DFT results

With HSE06, we obtain for LiNbF6 in R-3, no. 148 a calculated band gap of 7.61 eV. Calculations on K4SiSe4 in P42/nmc, no. 137 (gap: HSE06) with the Bethe-Salpeter equation (on r²SCAN's bands, from HSE06's gap) yield a photon energy of the first bright exciton (counted from HSE06's gap) of 2.99 eV. Calculations on a (211)-oriented FeB-type LaSi surface in Pnma, no. 62 with r²SCAN yield a surface energy of 0.93 J/m2. With derived from HSE06, and from the study of doping limits (r²SCAN, against HSE06's band edges), we obtain for BeSnP2 in I-42d a span between the two doping limits of 1.74 eV. With the study of a defect (r²SCAN, against HSE06's band edges), we obtain for Ni_Si in moissanite-6H (SiC) a defect's formation energy in mid-gap, under the growth that favours it of 4.16 eV. Calculations on ZnInAsTe in Pmn21, no. 31 with a fit to the RPA's screening (on r²SCAN's bands) yield an inverse range of the screening of 1.16 Å⁻¹. With r²SCAN, we obtain for Co_i in Sc4ZrN5 in Immm, no. 71 a binding energy of one added Co atom of -5.89 eV, a volume that one added Co atom takes up of 14.9 Å³ and a change of the cell's net moment with one Co atom added of 0.00 μB. With r²SCAN+rVV10, we obtain for Na15Ba12PdAs16 in Cm a net moment of 0.00 μB/atom. Calculations on TmNiB4 in Pbam with r²SCAN yield a bulk modulus of 212 GPa. With r²SCAN+rVV10, we obtain for Bi2Se2S in Pnma a bulk modulus of 36 GPa. With r²SCAN, we obtain for a (100)-oriented Hf4PdCu surface in Cmmm, no. 65 a work function of 3.88 eV. With HSE06, we obtain for Ti2VO5 in Cmcm, no. 63 a calculated least direct gap of 0.87 eV, a density of 4.08 g/cm³ and an energy above competing phases of 19 meV/atom. Calculations on a (20-1)-oriented Pb7HfSn8Te16 surface in C2/m, no. 12 with r²SCAN+rVV10 yield a surface energy of 0.31 J/m2. With a hybrid's calculation of manganese's light (HSE06 ΔSCF on r²SCAN+U's structure, scaled to measurement), we obtain for CdBe2Se3 in Cmc21, no. 36 an energy of Mn²⁺'s emission of 2.172 eV. Calculations on Hg27S26Br in F-43m, no. 216 with r²SCAN, harmonic yield a lowest optical phonon at Γ (negative if imaginary) by r2SCAN of 18 cm⁻¹, a highest phonon at Γ without the LO shift by r2SCAN of 280 cm⁻¹ and a top of the phonon spectrum by r2SCAN of 294 cm⁻¹. Calculations on YAlO3 in Pnma with DD-r²SCANH with spin-orbit coupling yield an excess of the least direct gap over the band gap by DD-r2SCANH of 0.00 eV.